Simulation summary

Q: What does AM05 give for Fe3Ga2Al (P4/mmm)?
A: The DOS near E_F (about ±0.2 eV) is 1.106 states/eV per atom, the spin polarisation of the electronic states near the Fermi level is -71.68 % and the maximum site-projected spin moment is 0.881 Bohr magnetons.

Q: What does PET-OMat-S (machine-learned potential) give for Ag₂AuTlTiS₄ (P-42m)?
A: The arithmetic mean of the Voigt and Reuss shear moduli is 7.18 GPa, the polycrystalline Young's modulus (Hill) is 20.26 GPa, the Γ-point frequency of the computational cell's topmost phonon branch is 381.4 cm⁻¹, the Poisson's ratio ν_H in the Hill approximation is 0.411, the longitudinal acoustic velocity (polycrystalline average) is 2.910 km/s and the polycrystalline transverse sound velocity is 1.134 km/s.

Task: estimate the MS-B86bl result for tricopper silicide (Cu₃Si) (P6₃/mmc).
Answer: DOS near E_F (about ±0.2 eV) 0.256 states/eV per atom and relative energy E_rel (reference: I4/mmm structure) -9.53 meV atom⁻¹

Task: estimate the r2SCAN meta-GGA result for tin triphosphide (SnP₃) (Pmm2).
Answer: wavenumber of the lowest-lying optical phonon at the Brillouin zone centre (negative if imaginary) -261.1 cm⁻¹

Q: What does WC+SOC give for WZnAl₂ (I-4m2) (ε_biax = +1% in the (001) plane)?
A: The DOS near E_F (about ±0.2 eV) is 0.135 states/eV per atom.

Q: What does SG4 give for Ca2MgO3 (P-3m1) (remark: without LO-TO splitting)?
A: The highest phonon wavenumber at q = 0 (without LO–TO splitting) is 554 cm⁻¹.

Q: What does DFT (PBEsol) give for MgSnP2 (I-42d) (+3.6% uniaxial strain along [110])?
A: The energy relative to the unstrained structure is 6.265 meV atom⁻¹ and the σ_uniaxial (tensile > 0) is 2.220 GPa.

Q: What does DFT-LDA give for Y₃IrNi₂Al₃ (P-62m)?
A: The DOS near E_F (about ±0.2 eV) is 0.763 states/eV per atom.

Task: estimate the Stillinger-Weber (force field) result for Cd₄HgZnS₆ (P3m1).
Answer: compression modulus 69 GPa

Task: estimate the HSE06+D3(BJ) result for Zr₂SSeTe₂ (P3m1).
Answer: DOS near E_F (about ±0.2 eV) 0.115 states/eV per atom, arithmetic mean of the Voigt and Reuss shear moduli 29.14 GPa, polycrystalline Young's modulus (Hill) 70.02 GPa, elastic stiffness constant C11 102.7 GPa, elastic stiffness constant C12 19.32 GPa and elastic stiffness constant C13 14.33 GPa

Q: What does DFT (PBEsol) give for Mn₅Fe (P-62m) ([11-20], [1-100] shear strain component = +1.12%) (remark: without LO-TO splitting)?
A: The highest phonon wavenumber at q = 0 (without LO–TO splitting) is 300 cm⁻¹.

Task: estimate the DFT (PBEsol) result for Ba₂IrZnO₆ (Fm-3m) (P = 3 GPa) (remark: not the ground state).
Answer: cell volume per atom 12.7 A^3/atom

Q: What does OFR2 give for Cu₅InTe (P4/mmm)?
A: The cell volume per atom is 15.6 A^3/atom.

Task: estimate the r2SCAN+D3(BJ) result for Mg₂CdZnSe₃S (Cm).
Answer: ΔH_f -1.16 eV atom⁻¹

Q: What does r2SCAN meta-GGA give for LuSF (P4/nmm)?
A: The calculated band gap is 1.80 eV.

Task: estimate the RPA@r2SCAN result for KHI2 (I4/mcm).
Answer: ΔH_f -0.94 eV atom⁻¹

Q: What does optB88-vdW give for Nb₂Sn (Cmmm)?
A: The DOS near E_F (about ±0.2 eV) is 0.647 states/eV per atom, the arithmetic mean of the Voigt and Reuss shear moduli is 47.84 GPa, the polycrystalline Young's modulus (Hill) is 129.2 GPa, the Poisson's ratio ν_H in the Hill approximation is 0.350, the longitudinal acoustic velocity (polycrystalline average) is 4.903 km/s and the polycrystalline transverse sound velocity is 2.355 km/s.

Task: estimate the LDA (VWN) result for TiNb₂Mo₅ (I4/mmm).
Answer: calculated band gap 0.00 eV

Task: estimate the DFT (PBEsol) result for CsRbGeBr₂Cl₂ (I4mm).
Answer: CBM effective mass 0.17 m_0

Task: estimate the r2SCAN+rVV10+SOC result for 1T-titanium(IV) telluride (P-3m1) ([1-100], [0001] shear strain component = +4.5%).
Answer: DOS near E_F (about ±0.2 eV) 0.443 states/eV per atom, average Fermi velocity 3.828 10⁵ m/s, energy relative to the unstrained structure 2.432 meV atom⁻¹ and shear stress 0.595 GPa

Task: estimate the r2SCAN meta-GGA result for In₄Ga₂P₃As₃ (P3m1) (P = 3 GPa).
Answer: cell volume per atom 24.2 A^3/atom

Q: What does DFT (PBEsol) give for MoMnIrSi (Imm2)?
A: The DOS near E_F (about ±0.4 eV) is 0.374 states/eV per atom, the spin polarisation of the electronic states near the Fermi level is 28.38 % and the maximum site-projected spin moment is 2.537 Bohr magnetons.

Task: estimate the DFT (PBEsol) result for La₅YSnSiC₂ (Immm).
Answer: polycrystalline transverse sound velocity 2.699 km/s and Debye characteristic temperature from elastic data 301.2 K

As measured, AlN (wurtzite, P63mc) has a bulk modulus of 208 GPa.
Task: estimate the DFT (PBEsol) result for cubic aluminium nitride (F-43m).
Answer: compression modulus 202 GPa

Q: What does MACE-MPA-0+D3(BJ) (machine-learned potential) give for Lu₂YBiO₆ (R3)?
A: The cell volume per atom is 14.4 A^3/atom.

Task: estimate the PET-MAD-S 1.6 (machine-learned potential) result for Au₂B₂STe₂Se (C2) (remark: without LO-TO splitting).
Answer: highest phonon wavenumber at q = 0 (without LO–TO splitting) 628 cm⁻¹

Task: estimate the r2SCAN+rVV10 result for Ti2Co2Ag (Immm).
Answer: cell volume per atom 14.2 A^3/atom

Task: estimate the LAK result for BeZnS₂ (P-4m2) (-1.5% strain applied along the [001] axis).
Answer: energy relative to the unstrained structure 1.192 meV atom⁻¹ and σ_uniaxial (tensile > 0) -1.341 GPa

As measured, unstrained Li3N (P6/mmm) has a volume of 11.36 Å³/atom (diffraction).
Q: What does MS-PBEl give for Li3N (Pm-3m) (+3% uniaxial strain along [001])?
A: The cell volume per atom is 15.0 A^3/atom.

Task: estimate the SOGGA result for HfTi2InC (P4/mmm).
Answer: cell volume per atom 15.8 A^3/atom

Task: estimate the DFT (PBEsol) result for Li₂MgC₂O₆ (R-3m).
Answer: ΔH_f -1.92 eV atom⁻¹

Task: estimate the PET-MAD-S 1.6 (machine-learned potential) result for CsTlSnF₆ (P312).
Answer: wavenumber of the lowest-lying optical phonon at the Brillouin zone centre (negative if imaginary) -43.08 cm⁻¹